Calculated properties

crystal  symmetry  system  measured  functional  remark  volume per atom [Å3/atom]
Sn4SSe2Te  #12  -  -  r2SCAN meta-GGA  -  27.7
LiNa2SbSe4  #82  -  -  GGA-PBEsol  doubtful: it relaxed to a cell whose proportions differ from the given one's by over 8%  26.6
DyCoSi3  I4mm  -  -  r2SCAN meta-GGA  -  15.4
iron diboride  #191  -  volume 8.12 Å³/atom (diffraction)  DFT-LDA  -  6.9
monoclinic gallium oxide  -  +3% biaxial strain parallel to (010)  unstrained Ga2O3 (C2/m): volume 10.44 Å³/atom (273 K, diffraction)  GGA-PBEsol  -  11.0
PtSrAs  #194  -  -  r2SCAN meta-GGA  -  23.7
manganese aluminum  #221  -  -  HSE06 hybrid DFT  -  14.9
Sn2Rh3Y  #183  -  -  HSE06 hybrid DFT  -  19.5